ZnNiRuTi [Pmmm] was studied in optPBE-vdW, where its volume per atom equals 13.5 Å³/atom.
Within rMS-RPBEl, Zr₂CN [Pmma] (remark: doubtful: it includes the strain energy of another functional's geometry) is found to have a formation energy from the elements of -1.18 eV/atom.
Within PBEsol, NiPt₂Ru₃ [P4/mmm] (+0.75% biaxial strain in the (100) plane) (remark: without LO-TO splitting) is found to have a top zone-centre optical mode of 244 cm⁻¹.
Within r2SCAN, ZrBi₂O₅ [Cmc2₁] (remark: without LO-TO splitting) is found to have a top zone-centre optical mode of 802 cm⁻¹.
Ga₅InTe₃Se₃ [Cm] (+1% uniaxial strain along [010]) was studied in LDA, where its calculated band gap equals 0.88 eV.
Sn₃AlV₄Ta₄ [P2/m] was studied in r2SCAN, where its density equals 10.75 g/cm3, its ⟨dNN⟩ equals 2.696 Å, its a equals 5.445 Å, its lattice parameter b equals 5.072 Å, its unit cell dimension c equals 7.333 Å and its cell angle beta (conventional cell) equals 90.72 °.
RbKCs₂S₂ [P4̄m2] was studied in PBEsol, where its mh* (harmonic average over directions) equals 2.097 mₑ, its polycrystalline shear modulus in the Voigt-Reuss-Hill approximation equals 6.06 GPa, its Hill-averaged Young's modulus equals 16.22 GPa, its c11 equals 24.59 GPa and its c12 equals 15.49 GPa.
Within optB88-vdW, SiSe₂ [Cc] is found to have a volume per atom of 27.5 Å³/atom. Experimentally, SiSe2 (Ibam) has a volume of 28.25 Å³/atom (diffraction).
Within r2SCAN, TlKTeSe₄ [Cm] (+2.4% biaxial strain in the (001) plane) is found to have a lowest Γ-point phonon frequency excluding acoustic modes (imaginary reported as negative) of 28.56 cm⁻¹.
ZnBaOSe [P6₃mc] (on the lattice of BaZnOS) was studied in r²SCAN+D3(BJ) (remark: without LO-TO splitting), where its top zone-centre optical mode equals 625 cm⁻¹.
Within LAK, Mo₂VN₃ [R32] is found to have a density of states within about 0.2 eV of the Fermi energy of 0.543 states/eV per atom.
Within HSE06, NiMnCo₂B₂ [Fmm2] is found to have a magnetic moment per atom of 1.16 μ_B/atom.